First-principles data

Compound	Symmetry	System	observed	Method	Volume [Å³ per atom]
ScAuSi	P-6m2	-	volume = 17.42 Å³/atom (diffraction)	r²SCAN	17.7
Ni2Ge	Pnma	under biaxial strain of -1% in the (100) plane	-	WC	11.6
W2GeSiO8	Pmmm	-	-	GGA-PBE	10.4
K3GaSe3	P21/c	-	-	GGA-PBE	32.7